Computed values

CuGd2O4 in I4/mmm | DFT (PBEsol) | cell volume per atom: 12.5 Å³ per atom; vs experiment: volume = 12.75 Å³/atom (diffraction)
catangasite (TaGa3Ca3Si2O14) | r2SCAN+D4 | cell volume per atom: 12.2 Å³ per atom; vs experiment: volume = 12.34 Å³/atom (293 K, diffraction)
orpiment (As2S3) | revPBE+D3 | cell volume per atom: 20.6 Å³ per atom; vs experiment: volume = 23.38 Å³/atom (diffraction)
WNa3O4Cl in P4/nmm | DFT (PBE) | cell volume per atom: 17.4 Å³ per atom; vs experiment: volume = 16.83 Å³/atom (293 K, diffraction)
CdP4 in P21/c | PBE+D3 | cell volume per atom: 20.1 Å³ per atom; vs experiment: volume = 20.67 Å³/atom (diffraction)
AuLaSb2 in P4/nmm | r2SCANh | cell volume per atom: 26.4 Å³ per atom; vs experiment: volume = 25.66 Å³/atom (diffraction)
Hf3Ge2 in P4/mbm | vdW-DF3-opt2 | cell volume per atom: 18.6 Å³ per atom
calcite-type FeBO3 | vdW-DF-cx | cell volume per atom: 8.9 Å³ per atom; vs experiment: volume = 8.95 Å³/atom (diffraction)
jalpaite CuAg3S2 | revPBE | cell volume per atom: 20.7 Å³ per atom; vs experiment: volume = 18.41 Å³/atom (diffraction)
natrotantite (Ta4Na2O11) | DFT (PBEsol) | cell volume per atom: 12.0 Å³ per atom; vs experiment: volume = 11.92 Å³/atom (293 K, diffraction)
Ni2YB2C in I4/mmm | vdW-DF2 | cell volume per atom: 11.5 Å³ per atom
SnTiRh2 in I4/mmm | vdW-DF-cx | cell volume per atom: 15.3 Å³ per atom
RDP (RbH2PO4) in I-42d | r2SCAN+D4 | cell volume per atom: 12.8 Å³ per atom; vs experiment: RbH2PO4 (Fdd2): volume = 13.04 Å³/atom (diffraction)
KBO2 in R-3c | hybrid DFT (HSE06) | cell volume per atom: 14.6 Å³ per atom; vs experiment: volume = 14.37 Å³/atom (diffraction)
PdCs2Se8 in I41/acd | r2SCAN+D4 | cell volume per atom: 33.6 Å³ per atom
rutile MgF2 | vdW-DF2 | cell volume per atom: 11.5 Å³ per atom; vs experiment: volume = 10.88 Å³/atom (diffraction)
phenacite-type MoLi2O4 | PBE+U | cell volume per atom: 14.0 Å³ per atom; vs experiment: volume = 13.49 Å³/atom (150 K, diffraction)
hedenbergite (FeCaSi2O6) | RPBE | cell volume per atom: 12.0 Å³ per atom; vs experiment: volume = 11.23 Å³/atom (100 K, diffraction)
orthorhombic FeYO3 in Pnma | hybrid DFT (HSE06) | cell volume per atom: 11.2 Å³ per atom; vs experiment: volume = 11.19 Å³/atom (diffraction)
tolbachite (CuCl2) in C2/m | B3LYP (remark: it relaxed far from the starting structure) | cell volume per atom: 45.6 Å³ per atom; vs experiment: volume = 21.92 Å³/atom (diffraction)
Pt2B in P63/mmc | revTPSS | cell volume per atom: 12.5 Å³ per atom
Rh2Y in Fd-3m | PET-OMATPES (a learned potential that was trained on r2SCAN), at its own relaxed structure and not DFT's | cell volume per atom: 17.6 Å³ per atom; vs experiment: volume = 17.29 Å³/atom (diffraction)
α-AlCe3 | optB88-vdW | cell volume per atom: 25.9 Å³ per atom; vs experiment: volume = 29.27 Å³/atom (diffraction)
sulvanite Cu3VS4 in P-43m | BEEF-vdW | cell volume per atom: 20.5 Å³ per atom; vs experiment: volume = 19.59 Å³/atom (diffraction)